tetragonal La5Ag4Al [No. 123] | HISS | computed energy gap: 0.0 eV
tetragonal Cr8Rh [No. 139], (101) slab, 10.8 Å film | DFT-r2SCAN | surface formation energy: 3.4 J/m^2
trigonal Zr3C2N [No. 164], (10-10) slab, 8.5 Å film | DFT-HSE06 | work function: 4.2 eV
MgCN2 [Pnma], (010) surface, 6.5 Å film | r2SCAN+rVV10 | computed energy gap: 4.3 eV
Ti4TaAl5 [P2/m], (110) surface, 10.3 Å film | DFT-HSE06 | work function: 3.8 eV
monoclinic K2PbSn2Se4 [No. 12] | mBEEF (remark: doubtful) | hole eff. mass (directional harmonic avg.): 0.384 m0
YZnGa3, (100)-oriented slab, about 8 Å thick | DFT-PBEsol | cell length a: 4.157 angstrom | b lattice parameter: 10.48 angstrom | average distance from each atom to its closest neighbor: 2.624 angstrom | height difference Δz between the highest and lowest atoms: 6.722 angstrom
tetragonal Hf4NbC5 [No. 87], (100) slab, 10.8 Å film | DFT-PBEsol | work function: 3.7 eV
tetragonal Np [No. 129], (100) slab, 6.8 Å film | DFT-r2SCAN | average distance from each atom to its closest neighbor: 2.443 angstrom | distance between the top and bottom atomic planes of the slab: 4.492 angstrom | smallest interatomic separation: 2.401 angstrom
EuAuAs [P63/mmc] | DFT-HSE06 | computed energy gap: 0.0 eV; vs observed: band gap = 0 eV (metallic, no gap)
monoclinic Ge4SeTe2S [No. 8] | DFT (LDA) (remark: doubtful: it includes the strain energy of another functional's geometry) | energy relative to the composition-weighted average of Ge4SeTe3 and Ge4SeS3 in their Pm forms: 23.50 meV/atom
rhombohedral VSe2H [No. 160] | r2SCAN+D3(BJ) | effective mass of electrons: 0.84 m0